{"formula": "Cs2Ni3P2Cl2", "sg": "Fmm2", "case": "at 2 GPa", "xc": "MACE-MPA-0 (machine-learned potential)", "V/N [A^3/atom]": 24}
{"formula": "Al8P7As", "sg": "Cm", "case": "+1% equibiaxial strain in (010)", "xc": "GLLB-SC", "calculated band-gap energy [eV]": 1.0}
{"formula": "Ag2H2PCl", "sg": "Pm", "xc": "MACE-MPA-0 (machine-learned potential)", "remark": "doubtful: it includes the strain energy of another functional's geometry", "formation enthalpy [eV/atom]": 0.1}
{"formula": "K2TaNbO6", "sg": "P4mm", "case": "+2% equibiaxial strain in (001)", "xc": "DFT (r2SCAN)", "remark": "doubtful", "effective mass of electrons [m0]": 0.44}
{"formula": "InAuSe", "sg": "Cmme", "xc": "BLYP", "mean density of states in a window of roughly ±0.2 eV centred on EF [states/eV per atom]": 0.206}
{"formula": "WTi3Si4", "sg": "Pmm2", "xc": "PET-MAD-S 1.6 (machine-learned potential)", "incompressibility [GPa]": 148}
{"formula": "AlB4P5", "sg": "R3m", "xc": "DFT (PBE)", "calculated density [g/cc]": 2.812, "average nearest-neighbour interatomic distance [Å]": 2.003, "a-axis lattice constant [Å]": 3.314, "c lattice constant [Å]": 41.92, "d_avg (P site to first-shell neighbours) [Å]": 2.005}
{"formula": "PbS2O5", "sg": "P2_1/c", "case": "+3% equibiaxial strain in (001)", "xc": "DFT (PBEsol)", "hole effective mass (harmonic mean over directions) [m0]": 1.733, "energy difference ΔE with respect to the unstrained lattice [meV/atom]": 2.254, "mean in-plane stress (negative in compression) [GPa]": 1.039}
{"formula": "tetragonal SrZrO3", "case": "+1.6% [001] uniaxial strain", "xc": "GLLB-SC", "effective mass of electrons [m0]": 0.79}
{"formula": "B6N5Sb", "sg": "Cm", "xc": "GFN1-xTB (tight binding)", "remark": "doubtful: it relaxed to a cell whose proportions differ from the given one's by over 8%", "V/N [A^3/atom]": 11}
{"formula": "h-BN", "sg": "P63/mmc", "case": "at 3 GPa", "experiment": "BN (hexagonal layered, P63/mmc): smallest direct gap = 6.36 eV (film, 300 K, photocurrent excitation spectroscopy)", "xc": "WC", "calculated Eg^dir [eV]": 3.170}
{"formula": "Al2AsBi", "sg": "P3m1", "xc": "DFT (LDA)", "V/N [A^3/atom]": 27}
{"formula": "InGa3As2Sb2", "sg": "Pm", "case": "-3% (001) biaxial strain, out-of-plane dimension fixed", "xc": "DFT (PBE)", "average nearest-neighbour interatomic distance [Å]": 2.544, "minimum distance from Ga to its nearest neighbors [Å]": 2.505, "longest Ga–neighbour distance in the first coordination sphere [Å]": 2.680}
{"formula": "SiNb2N3", "sg": "P-3m1", "xc": "DFT (PBE)", "V/N [A^3/atom]": 10}
{"formula": "Hg2AsBr", "sg": "P3m1", "xc": "PET-OMat-S (machine-learned potential)", "second-order elastic constant C11 [GPa]": 41.95, "second-order elastic constant C12 [GPa]": 37.11, "second-order elastic constant C13 [GPa]": 8.83, "second-order elastic constant C33 [GPa]": 28.37, "second-order elastic constant C44 [GPa]": 1.64}
{"formula": "Sn4S3Se", "sg": "Imm2", "case": "in the unit cell of Pb4S3Se", "xc": "rev-vdW-DF2", "remark": "doubtful", "effective mass of electrons [m0]": 0.17}
{"formula": "Sc3AlB2N6", "sg": "Cm", "case": "at 5 GPa", "xc": "SCAN", "calculated band-gap energy [eV]": 2.1}
{"formula": "TiWO5", "sg": "Pmn2_1", "case": "-0.5% equibiaxial strain in (010)", "xc": "DFT (PBEsol)", "longest W–neighbour distance in the first coordination sphere [Å]": 2.114, "perpendicular strain ε⊥ along the (010) normal [%]": 0.340}
{"formula": "Nb2O5", "sg": "P2_1/m", "xc": "PBE+D3(BJ)", "energy per atom referenced to the C2/c structure [meV/atom]": 58.46}
{"formula": "CsScMo2O8", "sg": "P-3m1", "case": "+1% [1-100] uniaxial strain", "xc": "CHGNet 0.3.0 (machine-learned potential)", "energy difference ΔE with respect to the unstrained lattice [meV/atom]": 0.289, "σ_uniaxial (tensile > 0) [GPa]": 0.408}
{"formula": "InGaO3", "sg": "R32", "case": "+0.5% equibiaxial strain in (0001)", "experiment": "unstrained InGaO3 (β-Ga2O3 type, C2/m): band gap = 3.3 eV (approximate)", "xc": "DFT (PBEsol)", "calculated band-gap energy [eV]": 1.5}
{"formula": "Hf2Ti3N5", "sg": "R-3m", "case": "uniaxial ε_[0001] = +2%, ε⊥ = 0", "xc": "DFT (PBEsol)", "mean density of states in a window of roughly ±0.2 eV centred on EF [states/eV per atom]": 0.395, "energy difference ΔE with respect to the unstrained lattice [meV/atom]": 5.875, "σ_uniaxial (tensile > 0) [GPa]": 9.446}
{"formula": "Ti4HCl", "sg": "P2/m", "xc": "DFT (PBE)", "mean density of states in a window of roughly ±0.2 eV centred on EF [states/eV per atom]": 0.947}
{"formula": "CrSBr", "sg": "Pmmn", "case": "alternating spin-up and spin-down (010) planes", "experiment": "CrSBr (orthorhombic layered van der Waals, Pmmn): saturation moment per atom = 0.9167 μB (single crystal, in a saturating field, magnetization)", "xc": "rev-vdW-DF2", "magnetic moment per atom [μB/atom]": 0.0}